Computed values

Compound & Space group & Case & Method & Remark & Result & measured \\
\hline
ordered Ga0.25Al0.75 & #11 & (100) surface plane, film thickness 19.9 Å & PBEsol+D3(BJ) & - & WF 4.3 eV & - \\
Sc3Cd & #194 & - & PBEsol & - & calculated band gap Eg 0.0 eV & - \\
Nb2MoCN2 & P-6m2 & - & rev-vdW-DF2 & - & density of states within about 0.2 eV of the Fermi energy 0.314 states/eV per atom & - \\
LiBiCl6 & #148 & Ni-on-Li substitution (NiLi), 1 in every 4 substituted & WC & - & calculated E_LUMO − E_HOMO 0.000 eV & - \\
ScGe2SbS5 & #156 & 2D form, 2-layer stack & r²SCAN+rVV10 & - & calculated band gap Eg 0.0 eV & - \\
H2Al2SO3 & - & sheet & r²SCAN & doubtful & ionization potential 3.0 eV & - \\
2H-WSSe & P63mc & sheet, 2 layers & r²SCAN & doubtful & ionization potential 4.5 eV & - \\
Cd3HgSe4 & P-43m & neutral Cd vacancy, 32-atom cell, from the pure elements & revPBE & doubtful: it includes the strain energy of another functional's geometry & ΔEf 2.4 eV & - \\
wurtzite GaP & - & neutral Li in an interstitial position (Li_i), 36-atom supercell & PBE & - & greatest distance moved by any host atom 0.111 Å & - \\
YGa2 & #191 & - & LDA (VWN) & - & density of states within about 0.4 eV of the Fermi energy 0.441 states/eV per atom & - \\
ordered Hf0.25Zr0.75O2 & #25 & Sc-on-Zr substitution (ScZr) (site 2 of 2), 1 in every 6 substituted & PBE & - & calculated largest Eg near the Fermi energy 4.068 eV; calculated E_LUMO − E_HOMO 0.000 eV & - \\
C & #148 & (10-11) surface plane, 13.4 Å layer with hydrogen surface passivation & PBEsol & - & ionization potential 3.8 eV & - \\
AgAl & P2/m & - & PBE & doubtful & density of states within about 0.4 eV of the Fermi energy 0.287 states/eV per atom & - \\
Pt3In7 & #229 & - & r²SCAN+rVV10 & doubtful & density of states within about 0.4 eV of the Fermi energy 0.261 states/eV per atom & - \\
GeSiCSn & #156 & Sb-on-Sn substitution (SbSn), 1 in every 9 substituted & PBEsol & - & substitution energy E_sub 1.3 eV & - \\
PtNiGe2 & Pmn21 & - & PBEsol & - & cell length a 3.601 Å; cell length b 5.505 Å; cell length c 5.959 Å; density 11.22 g/cm^3; ⟨dNN⟩ 2.418 Å; shortest interatomic distance 2.408 Å & - \\
rock-salt MgSe & - & (001) surface plane, film thickness 8.2 Å & PBEsol & - & surface energy σ 0.4 J/m2 & - \\
ScSi2TaO8 & I-4m2 & - & SCAN & - & calculated largest Eg near the Fermi energy 4.066 eV; calculated E_LUMO − E_HOMO 4.066 eV & - \\
Mg2ZnO3 & #10 & Au-on-Zn substitution (AuZn), 1 in every 8 substituted & PBE+D3(BJ) & doubtful: it includes the strain energy of another functional's geometry & substitution energy E_sub 5.0 eV & - \\
ordered WS0.5Se1.5 & #156 & Bi-on-W substitution (BiW) (next to 6 Se), Bi doping level: 12.5% & PBE+D3(BJ) & - & cell length a 3.336 Å; cell length c 12.54 Å; avg. dopant–NN distance (6 neighbors) 2.755 Å; atomic volume change ΔΩ/Ω0 4.792 % & - \\
WS2 & - & neutral S on the W site (SW) in a sheet, 36-atom supercell & PBEsol & - & ionization potential 5.3 eV & - \\
Li3Mg3Ag2 & #38 & Sn-on-Li substitution (SnLi) (site 1 of 2), 1 in every 12 substituted & PBEsol & - & substitution energy E_sub -0.5 eV & - \\
chalcopyrite ZnSiP2 & - & (110) surface plane, film thickness 5.7 Å & r²SCAN & - & ⟨dNN⟩ 2.225 Å; vertical distance between the film's topmost and bottommost nuclei 4.459 Å; shortest interatomic distance 2.129 Å & - \\
ordered Ga0.2Al0.8Sb & #44 & (100) surface plane, film thickness 4.4 Å & vdW-DF2 & - & electron affinity (EA) 3.5 eV & - \\
Pd2AuSn2 & #156 & (11-20) surface plane, film thickness 4.4 Å & PBEsol & - & density of states within about 0.2 eV of the Fermi energy 0.507 states/eV per atom & - \\
ZrSnS4 & P2/m & sheet, 3 layers & PET-OMat-S+D3(BJ) (machine-learned potential) & - & energy of cleavage 0.4 J/m2 & - \\
WMoSe2S2 & P3m1 & Br substituting for S (site 2 of 4), 1 in 12 & r²SCAN+rVV10 & - & cell length a 3.244 Å; cell length c 25.73 Å; avg. dopant–NN distance (3 neighbors) 2.660 Å; atomic volume change ΔΩ/Ω0 1.075 % & - \\
HfZr5N6 & #47 & O-on-N substitution (ON) (site 4 of 4), 1 in every 12 substituted & PBEsol & - & substitution energy E_sub -1.4 eV & - \\
CaMnFeAs2 & #119 & (100) surface plane, film thickness 3.8 Å & SevenNet-l3i5 (machine-learned potential) & - & surface energy σ 1.0 J/m2 & - \\
C54 RuAl2 & - & neutral Al on the Ru site (AlRu), 24-atom supercell & SCAN & - & calculated E_LUMO − E_HOMO 0.000 eV & - \\
α-V2O5 & Pmmn & - & PET-OMat-S+D3(BJ) (machine-learned potential) & - & cell volume per atom 13 Å3/atom & volume 12.80 Å³/atom (292 K, diffraction) \\
Y2ScNbO7 & Cm & - & PBE & - & cell length a 6.829 Å; cell length b 9.579 Å; cell length c 5.498 Å; density 4.018 g/cm^3; ⟨dNN⟩ 1.979 Å; ∠(a, c) of the conventional cell 100.6 ° & - \\